Simulation summary

DFT (r2SCAN) gives TcAl2 (Cmcm) a magnetic moment of 0.0 μ_B/atom.
DFT (r2SCAN) predicts that the (0001) surface plane of Ti₂In₂C (titanium indium carbide) (No. 164) has a WF of 4.1 eV.
When InLaO3 (Pnma) is measured, the volume is 13.97 Å³/atom (295 K, diffraction). hybrid DFT (HSE06) predicts that orthorhombic InLaO₃ (No. 62) has a V/N of 14 Å³ per atom.
DFT (r2SCAN) predicts that intermetallic Hf₉W₄Ni (No. 194) has a V/N of 20 Å³ per atom.